## rock-salt indium monophosphide
TM results
density of states within about 0.2 eV of the Fermi level: 0.507 states/eV per atom
mean Fermi velocity: 7.030 10⁵ m/s

## P3-NaS2V, uniaxially strained by -1% along [11-20]
DFT-LDA results
remark: not the ground state
density of states within about 0.2 eV of the Fermi level: 1.007 states/eV per atom
mean Fermi velocity: 0.915 10⁵ m/s
spin polarisation near the Fermi level: 97.84 %
largest spin moment on one atom: 2.137 μB

## hexagonal Cu2Ge [P-62m]
HSE06 hybrid DFT results
density of states within about 0.2 eV of the Fermi level: 0.225 states/eV per atom

## tetragonal Mn4Mo5V [P4/mmm]
WC results
density of states within about 0.2 eV of the Fermi level: 1.246 states/eV per atom

## SrCu2GeSb2 [P-3m1], on the lattice of SrCu2SnSb2
r2SCAN+SOC results
density of states within about 0.2 eV of the Fermi level: 0.152 states/eV per atom

## Pb2SiC [R3m]
GGA-PBEsol results
density of states within about 0.2 eV of the Fermi level: 0.305 states/eV per atom

## tetragonal PPd2SnSr [I4mm]
MS0 results
density of states within about 0.2 eV of the Fermi level: 0.430 states/eV per atom

## trigonal As2Cu2PbSr [P-3m1], fixed SrCaCu2As2 cell
SCAN results
density of states within about 0.2 eV of the Fermi level: 0.137 states/eV per atom

## trigonal C4MoSi2Ta [P3m1], under an applied pressure of 4 GPa
HSE06 hybrid DFT results
density of states within about 0.2 eV of the Fermi level: 0.281 states/eV per atom

## η-AuSn4 [Ccce], +3% uniaxial strain along [010]
r2SCAN+D3(BJ) results
density of states within about 0.2 eV of the Fermi level: 0.422 states/eV per atom

## tetragonal Co4Fe3Pt [P4/mmm]
AM05 results
density of states within about 0.2 eV of the Fermi level: 0.758 states/eV per atom
spin polarisation near the Fermi level: -57.59 %
largest spin moment on one atom: 2.731 μB

## tetragonal Al3Fe2Pt [P4/mmm], uniaxially strained by +1% along [100]
HSE06 hybrid DFT results
density of states within about 0.2 eV of the Fermi level: 0.247 states/eV per atom
largest spin moment on one atom: 0.033 μB

## hexagonal AlIrZr [P-62m]
HSE06 hybrid DFT results
density of states within about 0.2 eV of the Fermi level: 0.444 states/eV per atom

## Ta2WN3 [P-6], on the lattice of Ta2NbN3
r2SCAN meta-GGA results
density of states within about 0.2 eV of the Fermi level: 0.372 states/eV per atom

## Hf3SSe3Te2 [Cm], -2.25% uniaxial strain along [010]
rev-vdW-DF2 results
density of states within about 0.2 eV of the Fermi level: 0.165 states/eV per atom
energy relative to the unstrained cell: 3.619 meV/atom
uniaxial stress, positive in tension: -1.879 GPa

## Zr3O [R-3c], +1.5% uniaxial strain along [11-20]
r2SCAN+SOC results
density of states within about 0.2 eV of the Fermi level: 0.390 states/eV per atom
energy relative to the unstrained cell: 1.820 meV/atom
uniaxial stress, positive in tension: 2.188 GPa

## beta-MnO2 [P42/mnm]
GGA-PBEsol results
density of states within about 0.2 eV of the Fermi level: 0.251 states/eV per atom
largest spin moment on one atom: 2.421 μB
experiment: ordered moment 2.34 μB (for Mn)

## cubic Co2ErZr [Fm-3m]
HISS results
density of states within about 0.2 eV of the Fermi level: 0.339 states/eV per atom
spin polarisation near the Fermi level: 40.23 %
largest spin moment on one atom: 2.734 μB

## monoclinic CaCuO2 [P21/m], under an applied pressure of 6 GPa
HSE06 hybrid DFT results
density of states within about 0.2 eV of the Fermi level: 0.158 states/eV per atom

## NbCoSe2 [P-4m2], +3.6% biaxial strain in the (001) plane
rVV10+SOC results
density of states within about 0.2 eV of the Fermi level: 0.837 states/eV per atom
largest spin moment on one atom: 0.872 μB
largest orbital moment on one atom, in size: 0.037 μB

## rhombohedral N5TiV2Zr2 [R3m]
vdW-DF-cx results
density of states within about 0.2 eV of the Fermi level: 0.511 states/eV per atom

## delta-Ga3Ni5
HSE06 hybrid DFT results
density of states within about 0.2 eV of the Fermi level: 0.331 states/eV per atom

## rhombohedral Al2InNi4Y [R-3m]
vdW-DF2 results
density of states within about 0.2 eV of the Fermi level: 0.595 states/eV per atom

## inverse Heusler FeGaTi2 [F-43m], uniaxial [111] strain of +2.4%, laterally clamped
LDA (VWN) results
density of states within about 0.2 eV of the Fermi level: 1.700 states/eV per atom
mean Fermi velocity: 1.444 10⁵ m/s

## Mg3Lu4Al [P4/mmm], on the lattice of Mg3Sc4Al
r2SCAN meta-GGA results
density of states within about 0.2 eV of the Fermi level: 0.699 states/eV per atom
shear modulus (Hill average): 41.95 GPa
Young's modulus (Hill average): 105.8 GPa
elastic constant C11: 99.97 GPa
elastic constant C12: 57.74 GPa
elastic constant C13: 63.65 GPa

## monoclinic AlCdCu4 [C2/m], fixed Cu4ZnAl cell
MVS results
density of states within about 0.2 eV of the Fermi level: 0.252 states/eV per atom

## tetragonal BaNiPb3 [I4mm]
TPSS results
density of states within about 0.2 eV of the Fermi level: 0.394 states/eV per atom

## Hf4Fe3Rh [P4/mmm]
vdW-DF-cx results
density of states within about 0.2 eV of the Fermi level: 0.597 states/eV per atom
largest spin moment on one atom: 0.484 μB

## orthorhombic Bi4La5Sb [Immm]
TPSS results
density of states within about 0.2 eV of the Fermi level: 0.139 states/eV per atom

## monoclinic ordered Ge0.75Sn0.25C [Pm]
LAK results
density of states within about 0.2 eV of the Fermi level: 0.222 states/eV per atom

## PdPtCu2O4 [P2/m]
WC results
density of states within about 0.2 eV of the Fermi level: 0.751 states/eV per atom

## trigonal NbPtSe2Te2 [P-3m1]
v2-sregTM results
density of states within about 0.2 eV of the Fermi level: 0.416 states/eV per atom